crystal & space group & case & method & remark & result & experimental value \\
\hline
Al6 As2 N3 P1 & P31m & - & DFT (PBEsol) & - & formation energy -0.58 eV per atom & - \\
Co2 Ga1 Y3 & P4/mmm & -1.5% biaxial strain parallel to (001) & LDA (VWN) & - & density of states within about 0.2 eV of the Fermi level 0.656 states/eV per atom; spin polarisation near the Fermi level 5.70 %; largest spin moment on one atom 0.579 μB & - \\
Mo4 Ta1 V3 & Pmmm & - & PET-OMat-S (machine-learned potential) & - & volume 15.1 Å³ per atom & - \\
zinc blende cadmium selenide & - & - & DFT (PBEsol) & - & hole mass (harmonic mean over directions) 0.124 m_e; shear modulus (Hill average) 15.38 GPa; Young's modulus (Hill average) 42.04 GPa; elastic constant C11 64.06 GPa; elastic constant C12 46.51 GPa; elastic constant C44 22.39 GPa & CdSe (F-43m): Young's modulus = 53 GPa (film, on GaSb (211)B substrate, nanoindentation); CdSe (P63mc): hole mass = 0.6 m_e (density-of-states), shear modulus = 15.29 GPa (polycrystal, 295 K, from pulse-echo speeds of sound) \\
Ba1 Ca2 O6 Se1 & R3̄ & (0001)-plane biaxial strain: +2%, cell clamped out of plane & r2SCAN meta-GGA & - & lowest optical phonon at the zone centre (negative if imaginary) 86.22 cm⁻¹; mean electronic relative permittivity 3.546; long-wavelength refractive index (mean over directions) 1.883; birefringence (extraordinary less ordinary index) -0.010 & - \\
NaLiCd3O4 & Cm & - & DFT (PBEsol) & - & volume 14.0 Å³ per atom & - \\
Cd1 Pb2 S1 Te2 & P3̄m1 & - & EV93 & - & mean electron effective mass 0.22 electron masses & - \\
As2 B5 Bi2 Sb1 & R3m & - & r2SCAN meta-GGA & - & volume 17.3 Å³ per atom & - \\
Cu2 Mg1 Se4 Si1 & I4̄2m & - & r2SCAN meta-GGA & - & mean electron effective mass 0.16 electron masses & - \\
Nb2VMn3Al6 & Imm2 & - & r2SCAN meta-GGA & doubtful & mean electron effective mass 0.62 electron masses & - \\
orthorhombic digallium triselenide & - & - & DFT (PBEsol) & - & volume 24.3 Å³ per atom & Ga2Se3 (Cc): volume = 24.56 Å³/atom (diffraction) \\
P1 Sn2 Ti3 Zr3 & P6̄2m & cell parameters taken from Zr₃Ti₃Ge₂P & DFT (PBEsol) & doubtful & resistivity from phonons at 300 K (in the basal plane) 81.30 μΩ cm; resistivity from phonons at 300 K (along c) 18.37 μΩ cm; electron-phonon coupling constant λ 0.141; electrons' mean free path at 300 K 10.11 nm & - \\
Hf1 N2 O4 Y2 Zr1 & C2 & - & DD-RSH-CAM+SOC & - & theoretical smallest direct gap 4.824 eV & - \\
SrGaSb & P3m1 & - & DFT (PBEsol) & doubtful & mean electronic relative permittivity 24.05; mean lattice thermal conductivity at 300 K 5.802 W/(m K); lattice thermal conductivity across the c axis at 300 K 6.364 W/(m K); lattice thermal conductivity along the c axis at 300 K 4.678 W/(m K); mean lattice thermal conductivity at 300 K with a single isotope of each element 5.834 W/(m K); long-wavelength refractive index (mean over directions) 4.904 & - \\
Ag1 Nb1 Ni2 & P4/mmm & - & MACE-MPA-0 (machine-learned potential) & without LO-TO splitting & highest zone-center phonon frequency 205 cm⁻¹ & - \\
Pd7 Ti1 & I4/mmm & -1.2% biaxial strain parallel to (100) & DFT (PBEsol) & - & lowest optical phonon at the zone centre (negative if imaginary) 108.5 cm⁻¹ & - \\